Computed values

crystal & space group & functional & result & experimental value \\
\hline
SrSbS2F & P4/nmm & r2SCAN+rVV10 & electric field gradient V$_{zz}$ at Sr 2.62 ×10²¹ V/m²; Sr-site field-gradient asymmetry parameter 0.00; magnitude of the Sr quadrupole coupling constant 19.3 MHz; highest nuclear quadrupole resonance frequency of strontium 3.22 MHz; electric field gradient V$_{zz}$ at Sb -26.0 ×10²¹ V/m²; Sb-site field-gradient asymmetry parameter 0.00 & - \\
tetragonal MgCrB$_4$ & I$\bar{4}$m2, tetragonal & DFT (r2SCAN) & V/N 8.2 A^3/atom & - \\
orthorhombic YIrAl$_2$ & Cmcm, orthorhombic & DFT (r2SCAN) & interband ε$_2$ at 3 eV 15; interband ε$_2$ at 5 eV 7.8 & - \\
C12H16MoO7P & P-1 & r2SCAN+rVV10 & electron effective mass at 3° from [101] 15 m0 & - \\
tetragonal YCuAs$_2$ & P4/nmm, tetragonal & DFT (r2SCAN) & V/N 18.7 A^3/atom & volume = 18.67 Å³/atom (293 K, diffraction) \\
rhombohedral YSc$_2$MgIn$_4$ & R$\bar{3}$m, rhombohedral & DFT (r2SCAN) & interband ε$_2$ at 3 eV 13; interband ε$_2$ at 5 eV 7.1 & - \\
monoclinic Ag$_2$MgMnO$_4$ & P2/m, monoclinic & r2SCAN+U & elastic stiffness C46 -0.1 GPa & - \\
NaSrAg2Te4 & I4mm & r2SCAN+rVV10 & avg. Bader vol. (Na) 10.3 Å^3; avg. Bader vol. (Ag) 21.2 Å^3; avg. Bader vol. (Sr) 19.5 Å^3; avg. Bader vol. (Te) 37.6 Å^3 & - \\